| formula | symmetry | theory | bulk modulus B0 [GPa] | measured |
|---|---|---|---|---|
| BaO | P63/mmc | r2SCAN | 75 | BaO (Fm-3m): bulk modulus = 75.4 GPa |
| C8H12CdN10O2 | Cc | r2SCAN+rVV10 | 18 | - |